Calculated properties

Within LDA, alpha-Ta2C (P-3m1) (remark: without LO-TO splitting) is found to have an ω_max(Γ) of 685 cm-1.
Within PET-MAD-S 1.6 (machine-learned potential), Cs2CuF6Pd (Fm-3m) (remark: without LO-TO splitting) is found to have an ω_max(Γ) of 353 cm-1.
Within rigid-ion Morse (force field), ordered Sn0.5Ge0.5O2 (Cmmm) (uniaxial strain ∥ [100]: -0.8%) (remark: without LO-TO splitting) is found to have an ω_max(Γ) of 925 cm-1.
Within PBEsol, Al2AsSb (P3m1) (remark: without LO-TO splitting) is found to have an ω_max(Γ) of 357 cm-1.
Within PET-OMat-S (machine-learned potential), INi2P (P-6m2) (remark: without LO-TO splitting) is found to have an ω_max(Γ) of 282 cm-1.
Within PBE, CuGaTi2O6 (R3) (remark: without LO-TO splitting) is found to have an ω_max(Γ) of 667 cm-1.
LiAu2 (P-3m1) (+3.6% biaxial strain in the (0001) plane) was studied in PBE (remark: without LO-TO splitting), where its ω_max(Γ) equals 385 cm-1.
InP (uniaxial strain ∥ [110]: -2.25%) was studied in Vashishta (force field) (remark: without LO-TO splitting), where its ω_max(Γ) equals 328 cm-1. Measurements on unstrained InP (zinc blende (B3), F-43m) find a highest zone-centre phonon of 306.9 cm⁻¹ (confocal micro-Raman).